Crystal; Space group; System; Functional; V/N [A^3/atom]; measured
Sn₄TiS₄Se₆; P3m1; -; optB88-vdW; 24.7; -
Ti4RuAlC2; P-6m2; -; DFT-LDA; 12.7; -
TiTa₃; P4/mmm; -; r2SCAN meta-GGA; 17.7; -
zinc blende BeTe; -; -; SCAN; 22.4; -
Ag₄Al; Immm; at 10 GPa; WC; 15.3; -
zinc blende ZnS; -; -; AFQMC; 19.6; volume = 19.09 Å³/atom (diffraction)
Tl₃BiTe₄; I4/mmm; -; r2SCAN meta-GGA; 33.7; -
TaVIr₆Al₄; I4/mmm; +2.4% uniaxial strain along [001]; rMS-RPBEl; 14.0; -